DFT results

Crystal; Space group; System; observed; Method; Remark; Bulk modulus [GPa]
Hf2ZrC2N; I4mm; -; -; PET-MAD-S 1.6 (machine-learned potential); -; 213
akimotoite (magnesium metasilicate); R-3; -; bulk modulus 219 GPa (single crystal, high-pressure single-crystal X-ray diffraction); DFT (PBE); -; 188
GaInN2; P4/mmm; on the lattice of ScInN2; -; DFT (PBEsol); -; 140
In2BSb3; Imm2; -; -; PET-OMat-S (machine-learned potential); -; 49
rocksalt indium monoarsenide; Fm-3m; -; bulk modulus 40.6 GPa (6-coordinate, high-pressure phase); r2SCAN meta-GGA; -; 72
Ta2SnBa3O9; P-3m1; -; -; MACE-MPA-0 (machine-learned potential); -; 107
PbGe11; P3m1; -; -; PET-OMAD-S (machine-learned potential); -; 57
rutile hafnium(IV) oxide; P4_2/mnm; -; HfO2 (PbCl2 type, Pnma): bulk modulus 340 GPa; r2SCAN meta-GGA; -; 227
Cd3SSe2; I-4m2; -; -; DFT (PBE); -; 48
GeSnSTe; P4/mmm; -; -; PET-OMat-S (machine-learned potential); -; 55
NbHfC2; P4/mmm; -; -; DFT (PBEsol); -; 287
PbCa3F8; Pm-3m; -; -; SevenNet-0 (machine-learned potential); -; 74
cubic molybdic anhydride; -; -; -; PET-MAD-S 1.6 (machine-learned potential); -; 211
Al2PAs; R3m; -; -; DFT (PBE); -; 74
AgNaS; I4/mmm; -; -; MACE-MPA-0 (machine-learned potential); -; 25
nickel; -; -; bulk modulus 186 GPa; DFT-LDA; -; 259
Cs2AuSbCl6; P4/mmm; -; -; PET-MAD-S 1.6 (machine-learned potential); -; 23
NbTiN2; C2/m; -; -; PET-MAD-S 1.6 (machine-learned potential); -; 269
Ga2AlIn3Sb6; P31m; -; -; PET-OMat-S (machine-learned potential); -; 40
SnRu2Si; P2_1; -; -; MACE-MPA-0 (machine-learned potential); -; 158
Al2SeS; Pmn21; -; -; SevenNet-0 (machine-learned potential); doubtful: it relaxed to a cell whose proportions differ from the given one's by over 8%; 19
Nb3TaN4; Pmm2; -; -; DFT (PBE); -; 319
FeCo; Pm-3m; -; bulk modulus 188 GPa (300 K); EAM (force field); -; 188
zincblende aluminum monophosphide; F-43m; -; bulk modulus 95 GPa; GFN1-xTB (tight binding); -; 71
NbTaC2; Fd-3m; -; -; MACE-MPA-0 (machine-learned potential); -; 361
Pd2Mg3; P-3m1; -; -; PET-MAD-S 1.6 (machine-learned potential); -; 70
Mo3Ag; Pm-3m; -; -; PET-OMAD-S (machine-learned potential); -; 231
W; Im-3m; -; bulk modulus 311 GPa (293 K); DFT (PBEsol); -; 326
MgZnSn2O6; R3; -; -; MACE-MPA-0 (machine-learned potential); -; 147
cubic tripotassium bismuthide; -; -; -; DFT-LDA; -; 16
Ni2AsBr; P-4m2; -; -; MACE-MPA-0 (machine-learned potential); -; 47
Cu2ScGaO4; P-3m1; -; -; SevenNet-l3i5+D3(BJ) (machine-learned potential); -; 155